Calculated properties

According to HLE16, NaGaPH in P63mc has an onset of the high-absorption region (α ≥ 10/μm) of 3.146 eV, a reflectivity at 589 nm of 19.30 %, an optical constant n at 589 nm of 2.567, an optical extinction coefficient at a wavelength of 589 nm of 0.000, an optical constant n at 193 nm of 1.915 and an optical extinction coefficient at a wavelength of 193 nm of 1.461.
According to MACE-MPA-0 (machine-learned potential), BaC2NiO6 in R-3m (remark: not the ground state; without LO-TO splitting) has a highest-frequency Γ mode without LO–TO splitting of 1389 cm⁻¹.
According to r2SCANh, ordered AlP0.2Sb0.8 in I-4 (P = 1.5 GPa) has a theoretical band gap E_g of 1.88 eV.
At the PBEsol level, Al4CoIrRh in Amm2 ((001) biaxial strain, ε = +2%) shows a D(E) averaged from about 0.2 eV below to about 0.2 eV above E_F of 0.470 states/eV per atom, a strain energy of 11.68 meV per atom and an average in-plane stress (tensile positive) of 6.316 GPa.
According to r²SCAN, HfN in P-62m ((0001) biaxial strain, ε = -3%) has a theoretical band gap E_g of 0.00 eV. Measurements on unstrained HfN (Fm-3m) find a band gap of 0 eV (a metal, no gap).
At the r²SCAN level, As3Ga6InN4 in R3m shows a cell volume per atom of 16.5 A^3/atom.
According to PET-OMAD-S (machine-learned potential), AuCuPd4 in C2/m (remark: without LO-TO splitting) has a highest-frequency Γ mode without LO–TO splitting of 219 cm⁻¹.
According to HSE06, body-centered cubic Ag3O4P (ε_[001] = -0.8%, uniaxial) has a cell volume per atom of 13.9 A^3/atom. In experiments on unstrained Ag3O4P (P-43n), the volume is 13.68 Å³/atom (diffraction).
At the r2SCAN+D3(BJ) level, ScCl3 in Pmmn shows a theoretical direct band gap of 3.396 eV.
According to r2SCAN+rVV10, Al5Mo in R-3c has a ΔE_f of -0.26 eV atom⁻¹.
At the rMS-RPBEl level, Fe4Pd3Pt in I4/mmm (spin-unpolarized) (remark: doubtful: it includes the strain energy of another functional's geometry) shows a ΔE relative to the FM-initialized calculation of 1136 meV per Fe atom.
According to SevenNet-0 (machine-learned potential), AlCoIrMn in P4222 has a bulk modulus of 201 GPa.
At the HSE06 level, YPt2B2C in I4/mmm (+2% uniaxial strain along [001]) shows a theoretical band gap E_g of 0.00 eV. In the lab, unstrained YPt2B2C (LuNi2B2C type, I4/mmm) shows a band gap of 0 eV (a metal, no gap).
At the HSE06 level, AlIrLiV in F-43m shows a cell volume per atom of 13.0 A^3/atom.
According to r2SCAN+rVV10, MgCoSn2O6 in R3 has a hole effective mass (harmonic mean over directions) of 7.829 m_0 and a highest spin moment of any atom of 2.633 Bohr magnetons.
According to HSE06, C6HfZr5 in C2/m has a D(E) averaged from about 0.4 eV below to about 0.4 eV above E_F of 0.104 states/eV per atom.
At the r²SCAN level, ordered CaAl1.5Ga0.5Te4 in C2 shows a hole effective mass (harmonic mean over directions) of 0.918 m_0.
At the r2SCAN+rVV10 level, Mn2NRh in P-6m2 shows a theoretical band gap E_g of 0.00 eV.
At the PET-MAD-S 1.6 (machine-learned potential) level, Ga4NP2Sb in Pmm2 shows a lowest ω_opt(Γ) (< 0 if imaginary) of 56.06 cm⁻¹.
At the GAM level, Nb2ReSe8Sn in Cm (ε_[010] = +0.75%, uniaxial) shows a D(E) averaged from about 0.4 eV below to about 0.4 eV above E_F of 0.391 states/eV per atom.
According to r2SCAN50, O4S3Y4 in Amm2 (P = 4.5 GPa) has a theoretical direct band gap of 5.945 eV.
According to r2SCAN+D3(BJ), Br14C20N4 in P-1 (P = 3 GPa) (remark: doubtful) has a hole effective mass (harmonic mean over directions) of 1.761 m_0.
At the MS1 level, AlGa4NP4 in R3m (remark: doubtful: it includes the strain energy of another functional's geometry) shows a ΔE_f of -0.40 eV atom⁻¹.
At the SevenNet-l3i5 (machine-learned potential) level, InPd6Te in P4/mmm (+2% uniaxial strain along [110], other dimensions held) shows a strain energy of 3.786 meV per atom and a uniaxial stress (tension positive) of 3.486 GPa.
According to HSE06, BaCu2O2 in I41/amd (biaxially strained by +3% in the (110) plane, cell otherwise fixed) has a theoretical band gap E_g of 2.86 eV.
At the BLYP level, Fe3VZr2 in R-3m (parallel spins) shows a D(E) averaged from about 0.2 eV below to about 0.2 eV above E_F of 0.972 states/eV per atom, a spin polarisation near the Fermi level of -23.30 % and a highest spin moment of any atom of 0.884 Bohr magnetons.
According to PBEsol, AgAs2In3Te2 in P-4m2 (remark: without LO-TO splitting) has a highest-frequency Γ mode without LO–TO splitting of 209 cm⁻¹.
At the HSE06+D3(BJ) level, TeOI2 in P21/c (at 1 GPa) shows a CBM effective mass of 0.87 m_0.
According to SOGGA11, Hg3ZnS4 in Amm2 has a Voigt–Reuss–Hill shear modulus of 20.45 GPa, an isotropic Young's modulus in the Voigt–Reuss–Hill (VRH) scheme of 52.99 GPa, a ν_H of 0.295, a polycrystalline longitudinal elastic wave velocity v_l of 3.376 km/s and a speed of sound (shear waves, polycrystal) of 1.819 km/s.
According to r2SCAN-L, AlSb in Cmcm (remark: doubtful: it relaxed to a cell whose proportions differ from the given one's by over 8%) has a D(E) averaged from about 0.2 eV below to about 0.2 eV above E_F of 0.404 states/eV per atom, an average Fermi velocity of 7.088 10⁵ m/s and a ΔE relative to Cm of -147.7 meV per atom.
At the HSE12s level, IrMgSc2 in P4/mmm shows a D(E) averaged from about 0.2 eV below to about 0.2 eV above E_F of 0.353 states/eV per atom and an average Fermi velocity of 6.808 10⁵ m/s.
According to PBEsol, ordered Ba0.5Ca0.5ZnBi2 in Imma (using the BaCaCd2Bi4 cell parameters) (remark: doubtful) has a D(E) averaged from about 0.4 eV below to about 0.4 eV above E_F of 0.412 states/eV per atom.